{"compound": "Pt₂FeCo", "space_group": "I4̄m2, No. 119", "method": "TM", "remark": "not the ground state", "density of states within about 0.2 eV of the Fermi energy [states/eV per atom]": 0.693, "mean Fermi speed [10⁵ m/s]": 3.314, "spin polarization near the Fermi level [%]": -8.61, "maximum site-projected spin moment [μB]": 2.935}
{"compound": "HgZnTe2", "space_group": "Pmc21", "method": "SCAN0", "computed E_g (direct) [eV]": 1.666}
{"compound": "HgSiF₆ (mercuric silicofluoride)", "space_group": "R3̄, No. 148", "method": "PBE0", "computed energy gap [eV]": 6.08}
{"compound": "MnNi2Al", "space_group": "Fm-3m", "method": "HSE06", "density of states within about 0.2 eV of the Fermi energy [states/eV per atom]": 0.190, "spin polarization near the Fermi level [%]": 13.44, "maximum site-projected spin moment [μB]": 4.135}
{"compound": "Fe₃V", "space_group": "I4/mmm, No. 139", "method": "r2SCAN+SOC", "remark": "doubtful", "density of states within about 0.2 eV of the Fermi energy [states/eV per atom]": 0.444, "maximum site-projected spin moment [μB]": 2.664, "largest absolute orbital contribution to an atom's magnetic moment [μB]": 0.049}
{"compound": "BiYO₄", "space_group": "C2/c, No. 15", "method": "r²SCAN", "formation energy from the elements [eV atom⁻¹]": -2.21}
{"compound": "SrZrO₃ (strontium zirconium trioxide)", "space_group": "Pnma, No. 62", "system": "biaxially strained by +2% in the (001) plane", "method": "r²SCAN", "longest O bond length in the first coordination shell [Å]": 2.132, "strain along the (001) plane normal [%]": -1.589}
{"compound": "GaLi₃Ca₂", "space_group": "Cm, No. 8", "method": "BEEF-vdW", "formation energy from the elements [eV atom⁻¹]": -0.15}
{"compound": "ZrV", "space_group": "P4/nmm", "method": "HSE06", "computed energy gap [eV]": 0.00}
{"compound": "BaRhIrGa2", "space_group": "I-4m2", "method": "LDA", "computed energy gap [eV]": 0.00}
{"compound": "MoTa₂CN₂", "space_group": "Ama2, No. 40", "method": "r²SCAN", "electron-phonon coupling strength λ": 0.179, "electronic mean free path at T = 300 K [nm]": 15.24}
{"compound": "Nb₂Ta₂V", "space_group": "P1̄, No. 2", "method": "HISS", "V/N [Å³/atom]": 17.2}
{"compound": "stibnite diantimony trisulfide", "space_group": "Pnma, No. 62", "system": "+1% axial strain in the [001] direction", "experiment": "unstrained Sb2S3 (Pnma): volume = 24.25 Å³/atom (diffraction)", "method": "r2SCAN+D3(BJ)", "V/N [Å³/atom]": 24.7}
{"compound": "ordered BiScS₀.₅Te₂.₅", "space_group": "R3m, No. 160", "method": "r2SCAN+rVV10", "computed energy gap [eV]": 0.86}
{"compound": "IrB (iridium monoboride)", "space_group": "P4/nmm, No. 129", "method": "PBEsol", "density of states within about 0.2 eV of the Fermi energy [states/eV per atom]": 0.318, "mean Fermi speed [10⁵ m/s]": 5.408, "direction-averaged ω_p [eV]": 5.140, "ħω_p,ab [eV]": 5.760, "free-carrier plasma energy in the c direction [eV]": 3.592, "ρ × λ (directional average) [10⁻¹⁶ Ω m²]": 11.39}
{"compound": "SnS₂ (stannic sulfide)", "space_group": "R3̄m, No. 166", "system": "uniaxial ε_[11̄00] = +4.5%, ε_⊥ = 0", "experiment": "unstrained SnS2 (P-3m1): smallest direct gap = 2.88 eV (optical measurement)", "method": "r2SCAN+D3(BJ)", "computed E_g (direct) [eV]": 1.898}
{"compound": "MgO (magnesium monoxide)", "space_group": "R3m, No. 160", "experiment": "MgO (Fm-3m): volume = 9.35 Å³/atom (300 K, diffraction)", "method": "r²SCAN", "V/N [Å³/atom]": 11.9}
{"compound": "CrGe₂", "space_group": "Fmmm, No. 69", "method": "HSE06", "V/N [Å³/atom]": 13.4}
{"compound": "MgHf3ZrZn", "space_group": "I4/mmm", "method": "PET-OMat-S (machine-learned potential)", "V/N [Å³/atom]": 21.5}
{"compound": "Ba4Ag", "space_group": "Pm-3m", "method": "r²SCAN", "min. optical phonon freq. at Γ (imag. as negative) [cm-1]": 33.79}
{"compound": "CuWTi", "space_group": "P4/nmm, No. 129", "method": "LAK", "density of states within about 0.2 eV of the Fermi energy [states/eV per atom]": 0.473}
{"compound": "VTi₂Si₃", "space_group": "Amm2, No. 38", "system": "biaxially strained by +1.6% in the (100) plane", "method": "PBEsol", "min. optical phonon freq. at Γ (imag. as negative) [cm-1]": 145.2}
{"compound": "HfTiPtSe6", "space_group": "P3m1", "method": "r2SCAN+D3(BJ)", "density of states within about 0.2 eV of the Fermi energy [states/eV per atom]": 0.130}
{"compound": "SnCuLa₃Se₇", "space_group": "P6₃, No. 173", "system": "-1.5% axial strain in the [112̄0] direction", "method": "HSE06", "computed energy gap [eV]": 2.21}